Simulation summary

Ta2O5 (Cmmm), -1.6% biaxial strain in the (001) plane by SCAN -> theoretical minimum direct band gap 3.193 eV; vs measured: unstrained Ta2O5 (Amm2): band gap = 4.0 eV (powder, diffuse reflectance)
LiMn₂N₂F₂ (Cm), under biaxial strain of -0.5% in the (001) plane by PBE+U (remark: not the ground state; doubtful) -> electron effective mass m* 0.97 m_e
ZnHgI₄ (P4̄m2), ε_biax = +2.4% in the (001) plane, all other strains zero by HSE06@PBE -> theoretical minimum direct band gap 2.454 eV
Ni, under biaxial strain of +1.5% in the (001) plane by GGA-PBE -> magnetic moment per atom 0.65 μ_B/atom; vs measured: unstrained Ni (Fm-3m): saturation moment per atom = 0.606 μB (at absolute zero)
VZr2Se6 (P-3m1) by DFT-LDA -> formation energy from the elements -1.14 eV per atom
In₂CO₃ (P6₃/mcm) by rSCAN -> V/N 15.8 Å^3/atom
EuSnO2S (P4/mmm) by MACE-MPA-0 (machine-learned potential) -> lowest optical phonon frequency at Γ (imaginary shown as negative) -161.4 cm-1
Fe₃Co₃Zn₂C₂ (P4mm), under biaxial strain of +1% in the (001) plane by SevenNet-l3i5 (machine-learned potential) -> strain energy Es 1.876 meV/atom, average of the two in-plane principal stresses (tension taken as positive) 2.788 GPa
Sc₃C₂F (P3̄m1) by WC -> V/N 12.8 Å^3/atom
TaRe₃S₄Te₄ (R3m) by GGA-PBEsol -> average DOS within approximately ±0.4 eV of the Fermi level 0.399 states/eV per atom
PbHfO₃ (P4mm) by DFT-LDA -> theoretical minimum direct band gap 2.563 eV; vs measured: PbHfO3 (perovskite, Pbam): band gap = 3.4 eV (optical measurement)
rorisite (CaFCl) (P4/nmm), ε_biax = +3.6% in the (100) plane, all other strains zero by PBE0@PBE -> theoretical Eg 7.83 eV